MgS2 [Pnnm] by GLLB-SC → calculated band gap 3.51 eV
ZnTe [I4/m] by RS-DDH+SOC → calculated band gap 2.01 eV; vs expt.: ZnTe (F-43m): band gap 2.26 eV
PSeCl [P3m1], constrained to the AsSeCl lattice by HSE06+D3 → calculated band gap 1.36 eV
KHfTe2 [R3m] by DFT-HSE06 → calculated band gap 0.00 eV
YLuPSbO8 [I-4m2] by DFT-HSE06 → calculated band gap 4.78 eV
L12 Pt3Ag [Pm-3m], uniaxial strain ∥ [110]: -1% by WC+SOC → calculated band gap 0.00 eV
Nb2Co [I4/mcm], +1.5% biaxial strain in the (110) plane by r2SCAN+rVV10 → calculated band gap 0.00 eV
PbPtS3Se [C2/m] by DFT-HSE06 → calculated band gap 0.62 eV
Br4ICl3 [Imm2] by HSE06+D3(BJ) (remark: doubtful: it relaxed to a cell whose proportions differ from the given one's by over 8%) → calculated band gap 2.38 eV
Sr5MgS6 [C2/m] by OFR2 → calculated band gap 2.67 eV
CaPb2SnTe4 [P2/m], uniaxial strain ∥ [001]: +2.4% by DFT-r2SCAN → calculated band gap 0.74 eV
Al4CO4 [Cmc2_1], uniaxial strain ∥ [001]: +0.75% by PBEsol+D3 → calculated band gap 3.78 eV